Calculated properties

Experiment gives In0.25Ga0.75As (alloy, F-43m) a band gap of 1.18 eV (film, strained on GaAs, optical measurement). At the HISS level, Ga₃InAs₄ in Pmm2, #25 ((010) biaxial strain, ε = +1%) shows a calculated VBM–CBM gap of 1.29 eV. At the HISS level, InB3As2Sb2 in R3m (remark: doubtful) shows a calculated VBM–CBM gap of 0.45 eV. At the HSE level, AlGaN₂ in P3m1, #156 shows a calculated VBM–CBM gap of 4.23 eV. At the HISS level, Ru₂LaSiAs in I4mm, #107 shows a calculated VBM–CBM gap of 0.00 eV. At the HISS level, WV4C5 in P-6m2 (on the lattice of WMo4C5) shows a calculated VBM–CBM gap of 0.00 eV. When unstrained WP2 (Cmc21) is measured, the band gap is 0 eV (a metal, no gap). According to HSEsol, WP2 in Immm (on the lattice of TaP2) has a calculated VBM–CBM gap of 0.00 eV. At the HSE level, Mg₂SeTe in R3m, #160 shows a calculated VBM–CBM gap of 2.59 eV. At the HSE level, Cs2KOBr in P4/mmm (on the lattice of Cs2KOI) shows a calculated VBM–CBM gap of 1.47 eV. According to LDA, InAgTi₄N₂ in P-6m2, #187 has a calculated VBM–CBM gap of 0.00 eV. According to HSE, CdCsAs in C2/m, #12 has a calculated VBM–CBM gap of 1.21 eV. According to r2SCANh, BiNa₃S₄ in I-43m, #217 has a calculated VBM–CBM gap of 1.82 eV. According to evGW@r2SCAN, InTlCs₂Br₄ in P2/m, #10 has a calculated VBM–CBM gap of 4.89 eV.